{"compound": "Sn2MgO3", "space_group": "P2_1/m, No. 11", "method": "PET-OMAD-S (machine-learned potential)", "remark": "doubtful: it relaxed to a cell whose proportions differ from the given one's by over 8%", "volume [Å3/atom]": 16.9}
{"compound": "Sn3TaSe8", "space_group": "C2/m, No. 12", "method": "r²SCAN+D3(BJ)", "volume [Å3/atom]": 26.0}
{"compound": "θ-Al2Cu", "space_group": "I4/mcm", "observed": "volume 14.96 Å³/atom (diffraction)", "method": "EAM (force field)", "volume [Å3/atom]": 15.8}
{"compound": "rock salt indium monoselenide", "space_group": "Fm-3m, No. 225", "method": "PET-MAD-S 1.6 (machine-learned potential)", "volume [Å3/atom]": 25.2}
{"compound": "TaSi", "space_group": "Fm-3m", "method": "MACE-MPA-0 (machine-learned potential)", "volume [Å3/atom]": 16.3}
{"compound": "GdS", "space_group": "Fm-3m", "method": "GGA-PBEsol", "remark": "not the ground state", "volume [Å3/atom]": 21.1}
{"compound": "FeCrTe2", "space_group": "P-3m1, No. 164", "method": "GGA-PBEsol", "volume [Å3/atom]": 18.5}
{"compound": "HgTe (mercury telluride)", "space_group": "F-43m, No. 216", "observed": "volume 33.50 Å³/atom (diffraction)", "method": "r²SCAN", "volume [Å3/atom]": 35.6}
{"compound": "Ga4Se3S", "space_group": "Cm, No. 8", "method": "PET-OMAD-S+D3(BJ) (machine-learned potential)", "volume [Å3/atom]": 22.2}
{"compound": "zinc blende boron phosphide", "space_group": "F-43m, No. 216", "observed": "volume 11.77 Å³/atom (diffraction)", "method": "GGA-PBEsol", "volume [Å3/atom]": 11.6}
{"compound": "TaSi3C4", "space_group": "P3m1, No. 156", "method": "PET-OMat-S (machine-learned potential)", "volume [Å3/atom]": 11.4}
{"compound": "hcp copper", "observed": "Cu (Fm-3m): volume 11.60 Å³/atom (diffraction)", "method": "EAM (force field)", "volume [Å3/atom]": 11.8}
{"compound": "β′-AgZn", "space_group": "Pm-3m", "observed": "volume 15.72 Å³/atom (diffraction)", "method": "MACE-MPA-0 (machine-learned potential)", "volume [Å3/atom]": 16.1}
{"compound": "Sn2SeTe", "space_group": "C2/m, No. 12", "method": "PET-OMat-S (machine-learned potential)", "volume [Å3/atom]": 30.2}
{"compound": "Bi2Te3 (bismuth telluride)", "space_group": "R-3m, No. 166", "observed": "volume 33.95 Å³/atom (diffraction)", "method": "PET-MAD-S 1.6+D3(BJ) (machine-learned potential)", "volume [Å3/atom]": 35.0}
{"compound": "WSiC2", "space_group": "R3m, No. 160", "method": "PET-OMAD-S (machine-learned potential)", "volume [Å3/atom]": 11.5}
{"compound": "D1a Ni4W", "observed": "volume 11.67 Å³/atom (diffraction)", "method": "MACE-MPA-0 (machine-learned potential)", "volume [Å3/atom]": 11.8}
{"compound": "SnSb2Te4", "space_group": "R-3m", "observed": "volume 31.94 Å³/atom (diffraction)", "method": "optB88-vdW", "volume [Å3/atom]": 34.7}
{"compound": "In2AuAgN2I2", "space_group": "C2, No. 5", "method": "PBE+D3(BJ)", "volume [Å3/atom]": 24.6}
{"compound": "Zn5S3SeTe", "space_group": "Imm2, No. 44", "method": "Stillinger-Weber (force field)", "volume [Å3/atom]": 22.3}
{"compound": "LaSi2NbO8", "space_group": "I-4m2, No. 119", "method": "GGA-PBEsol", "volume [Å3/atom]": 11.8}
{"compound": "Ni9PtCoFe", "space_group": "P3m1, No. 156", "method": "PET-OMat-S (machine-learned potential)", "volume [Å3/atom]": 11.3}
{"compound": "Nb2CrCN2", "space_group": "Immm, No. 71", "method": "GGA-PBEsol", "volume [Å3/atom]": 10.1}
{"compound": "AlScYN3", "space_group": "Imm2, No. 44", "method": "GGA-PBE", "volume [Å3/atom]": 11.7}
{"compound": "2H-barium manganite", "space_group": "P6_3/mmc, No. 194", "observed": "volume 13.54 Å³/atom (diffraction)", "method": "LDA+U", "remark": "not the ground state", "volume [Å3/atom]": 13.2}
{"compound": "AuCu3-type YSn3", "space_group": "Pm-3m", "method": "PET-MAD-S 1.6 (machine-learned potential)", "volume [Å3/atom]": 25.9}
{"compound": "Zn4MgS5", "space_group": "Imm2, No. 44", "method": "r²SCAN+D3(BJ)-ATM", "volume [Å3/atom]": 19.9}
{"compound": "GaAg2Li", "space_group": "Fm-3m, No. 225", "method": "GGA-PBEsol", "volume [Å3/atom]": 15.3}
{"compound": "GaScO3", "space_group": "R-3, No. 148", "method": "r²SCAN+rVV10", "volume [Å3/atom]": 10.6}
{"compound": "GaInAs2", "space_group": "P3m1, No. 156", "method": "PET-OMAD-S+D3(BJ) (machine-learned potential)", "volume [Å3/atom]": 24.7}
{"compound": "AlGa2PAs2", "space_group": "I-4m2, No. 119", "method": "GGA-PBEsol", "volume [Å3/atom]": 21.9}
{"compound": "Zn2Cd2TeSe3", "space_group": "R3m, No. 160", "method": "Stillinger-Weber (force field)", "volume [Å3/atom]": 26.5}